{"compound": "B₂BaO₆Pb", "space_group": "No. 148", "system": "ε_biax = +3% in the (101̄0) plane", "method": "DFT (PBEsol)", "remark": "without LO-TO splitting", "maximum zone-center phonon frequency (no LO-TO splitting) [cm-1]": 1188}
{"compound": "CaNNbO₂", "space_group": "No. 99", "method": "MACE-MPA-0 (machine-learned potential)", "remark": "without LO-TO splitting", "maximum zone-center phonon frequency (no LO-TO splitting) [cm-1]": 788}
{"compound": "ZnTe (zinc telluride)", "space_group": "No. 181", "system": "ε_biax = -1.2% in the (112̄0) plane", "method": "DFT (PBEsol)", "remark": "without LO-TO splitting", "maximum zone-center phonon frequency (no LO-TO splitting) [cm-1]": 210, "observed": "unstrained ZnTe (zinc blende, F-43m): highest zone-centre phonon = 177 cm⁻¹ (single crystal, 300 K, off-resonance Raman)"}
{"compound": "C₄HfSiZr₂", "space_group": "No. 156", "system": "under biaxial strain of +1.5% in the (112̄0) plane, other dimensions fixed", "method": "DFT (PBEsol)", "remark": "without LO-TO splitting", "maximum zone-center phonon frequency (no LO-TO splitting) [cm-1]": 719}
{"compound": "ordered PbS₀.₅Te₀.₅", "space_group": "No. 122", "method": "DFT (LDA)", "remark": "without LO-TO splitting", "maximum zone-center phonon frequency (no LO-TO splitting) [cm-1]": 202}
{"compound": "ordered ZrTa₀.₅Nb₀.₅Ge", "space_group": "No. 71", "system": "ε_biax = +3% in the (001) plane", "method": "DFT (PBEsol)", "remark": "without LO-TO splitting", "maximum zone-center phonon frequency (no LO-TO splitting) [cm-1]": 246}
{"compound": "ordered Y₃MgAl₀.₅In₁.₅", "space_group": "No. 107", "system": "lattice parameters set to Y₆Zn₂AlIn₃ values", "method": "DFT (PBEsol)", "remark": "without LO-TO splitting", "maximum zone-center phonon frequency (no LO-TO splitting) [cm-1]": 255}
{"compound": "intermetallic Ni₈Sn", "space_group": "No. 139", "method": "DFT (PBEsol)", "remark": "without LO-TO splitting", "maximum zone-center phonon frequency (no LO-TO splitting) [cm-1]": 281}